{"compound": "lithium manganese tin sulfide (LiMn2Sn2S8)", "space_group": "C2, No. 5", "method": "r2SCAN meta-GGA", "remark": "the magnetic order is undecided", "largest atomic moment [μB]": 3.57, "magnetisation [T]": 0.13, "size of the spin polarisation at Fermi level [%]": 63, "lead of parallel spins over the best other order [meV per magnetic atom]": -9.9}
{"compound": "rubidium hafnium oxide (Rb2HfO3)", "space_group": "P63/mcm, No. 193", "method": "DFT (PBE)", "density [g/cm³]": 5.98, "energy above competing phases [meV/atom]": 177, "cohesive energy [eV/atom]": 5.17}
{"compound": "cesium manganese chromium oxide (Cs2MnCrO4)", "space_group": "C2221, No. 20", "method": "DFT (PBE)", "net magnetic moment [μB/atom]": 0.4}
{"compound": "ErRhSn", "space_group": "P-62m", "method": "DFT (PBE)", "density [g/cm³]": 10.32, "energy above competing phases [meV/atom]": -96, "states at Fermi level [per eV per atom]": 0.65}
{"compound": "NaH2PO4", "space_group": "Fdd2", "method": "r2SCAN+rVV10", "net magnetic moment [μB/atom]": 0.0}
{"compound": "potassium copper chromium fluoride (K2CuCrF6)", "space_group": "Fm-3m, No. 225", "method": "r2SCAN meta-GGA", "density [g/cm³]": 3.77, "cohesive energy [eV/atom]": 4.19}
{"compound": "AlSi2O5(OH)", "space_group": "P1, No. 1", "method": "r2SCAN+D4", "net magnetic moment [μB/atom]": 0.0}
{"compound": "CaY2Te2S2", "space_group": "R-3m, No. 166", "method": "DFT (PBE)", "density [g/cm³]": 4.34, "energy above competing phases [meV/atom]": 109, "cohesive energy [eV/atom]": 4.75}
{"compound": "Ag3Al2Te4I", "space_group": "Cm, No. 8", "method": "r2SCANh", "net magnetic moment [μB/atom]": 0.0}
{"compound": "rubidium technetium bromide (Rb2TcBr6)", "space_group": "Fm-3m, No. 225", "method": "r2SCAN meta-GGA", "density [g/cm³]": 4.20, "energy above competing phases [meV/atom]": -109, "cohesive energy [eV/atom]": 3.07}
{"compound": "Pr2O3 (dipraseodymium trioxide)", "space_group": "R-3c, No. 167", "method": "HSE06 hybrid DFT", "remark": "4f levels left out", "calculated band gap [eV]": 5.2, "experiment": "Pr2O3 (P-3m1): band gap 3.9 eV (single crystal, optical absorption edge)"}
{"compound": "MnSbF8", "space_group": "C2/c, No. 15", "method": "r2SCAN+U+rVV10", "density [g/cm³]": 3.93, "energy above competing phases [meV/atom]": 25}
{"compound": "lithium scandium beryllium phosphide (LiScBeP2)", "space_group": "P3m1, No. 156", "method": "r2SCAN meta-GGA", "density [g/cm³]": 2.66, "cohesive energy [eV/atom]": 4.22}
{"compound": "lithium tungsten oxide (Li4WO5)", "space_group": "I4/m, No. 87", "method": "r2SCAN meta-GGA", "density [g/cm³]": 5.56, "energy above competing phases [meV/atom]": 39, "cohesive energy [eV/atom]": 5.20}
{"compound": "lithium chromium fluoride (LiCr2F6)", "space_group": "C2/c, No. 15", "method": "r2SCAN meta-GGA", "volume [Å³/atom]": 11}
{"compound": "thallium copper telluride (Tl3CuTe2)", "space_group": "Pmn21, No. 31", "method": "r2SCAN+rVV10", "volume [Å³/atom]": 31}
{"compound": "quartz-type BPO4", "space_group": "P3121", "method": "an optimally tuned hybrid (PBE-based)", "calculated excess of the least direct gap over the band gap, by the optimally tuned hybrid [eV]": 0.15, "tuned share of exact exchange at short range [%]": 37.2, "spread of the Wannier function that it's tuned on [Å²]": 1.19}
{"compound": "sodium iron selenide (Na2FeSe2)", "space_group": "Ibam, No. 72", "system": "transition: Néel", "method": "r2SCAN linear response, mean field", "mean-field Néel temperature by linear response [K]": 671}
{"compound": "cesium thallium oxide (CsTlO2)", "space_group": "R-3m, No. 166", "method": "PBEsol, at 300 K with vibrations", "volume at 300 K with vibrations by PBEsol [Å³ per atom]": 18.28}
{"compound": "YFe2SiC", "space_group": "Cmcm, No. 63", "method": "r2SCAN meta-GGA", "net magnetic moment [μB/atom]": 0.0}
{"compound": "Dy3S3I2Br", "space_group": "C2/m, No. 12", "method": "DFT (PBE)", "remark": "4f levels left out", "calculated least direct gap [eV]": 2.79}
{"compound": "Cs2SbCl6", "space_group": "C2/m", "method": "HSE06 hybrid DFT", "calculated band gap [eV]": 0.8}
{"compound": "Be2NbSi2N5", "space_group": "P3m1", "method": "r2SCAN meta-GGA", "density [g/cm³]": 4.20, "cohesive energy [eV/atom]": 5.91}
{"compound": "Pt2ZnAl intermetallic", "space_group": "P4/mmm, No. 123", "method": "r2SCAN meta-GGA", "formation energy [eV/atom]": -0.9}